tetragonal Mg2CdZn2S5 (space group I-4m2), -1.5% biaxial strain in the (001) plane by r2SCAN meta-GGA → energy relative to the unstrained cell 2.167 meV/atom, mean in-plane stress, positive in tension -1.076 GPa
orthorhombic KInSe (space group Cmcm) by HSE06 hybrid DFT → formation energy -0.90 eV/atom
monoclinic CsScTe2 (space group C2/c) by PET-OMAD-S (machine-learned potential) → formation energy -1.13 eV/atom
tetragonal Mg2CdZnSe4 (space group I-42m) by DFT (PBEsol) → static dielectric constant 8.8
tetragonal SrHfO3 (space group I4/mcm), +0.75% biaxial strain in the (110) plane by optB88-vdW → calculated smallest direct gap 4.106 eV [measured: SrHfO3 (Pnma): band gap 6.1 eV (film, spectroscopic ellipsometry)]
rhombohedral FeAuF6 (space group R-3), -1.6% biaxial strain in the (10-10) plane by DFT (PBEsol) → largest spin moment on one atom 3.483 μB, energy relative to the unstrained cell 1.144 meV/atom, mean in-plane stress, positive in tension -0.779 GPa
tetragonal RbMgTlF4 (space group I4mm), -2.4% biaxial strain in the (001) plane by r2SCAN meta-GGA → energy relative to the unstrained cell 6.740 meV/atom, mean in-plane stress, positive in tension -2.890 GPa
HP1-SiS2 (space group P21/c), +0.8% uniaxial strain along [010] by N12-SX → calculated band gap 4.37 eV